Simulation summary

When orthorhombic Ba₂Sr₂MoRuO₈ (space group #38) (ε_biax = +2% in the (001) plane) is calculated with PBE, the volume is 15.3 Å³ per atom.

When monoclinic Pt-Ni compound PtNi₅ (space group #12) is calculated with EAM (force field), the volume is 11.2 Å³ per atom.

We ran MACE-MPA-0 (machine-learned potential) on orthorhombic Fe-Co-Pd-Ni compound Fe₃CoPdNi (space group #38) (+1.5% strain applied along the [001] axis) and found that its volume is 12.4 Å³ per atom.

We ran r2SCAN on B2 RuAl (space group Pm-3m) (+3% biaxial strain in the (001) plane) and found that its volume is 13.7 Å³ per atom. When unstrained RuAl (Pm-3m) is measured, the volume is 13.39 Å³/atom (diffraction).

When TaNbAs2 (space group Imm2) (-1% biaxial strain in the (001) plane) is calculated with optB88-vdW, the volume is 17.8 Å³ per atom.

When monoclinic SrZrC₂I₂ (space group #8) (ε_biax = +1.6% in the (001) plane) is calculated with LDA, the volume is 23.6 Å³ per atom.

We ran PBEsol on MgZn4O5 (space group I-4) (-1% biaxial strain in the (001) plane) and found that its volume is 11.8 Å³ per atom.

When γ′-Fe₄C (space group #221) (ε_biax = +2% in the (001) plane) is calculated with PBE, the volume is 10.9 Å³ per atom.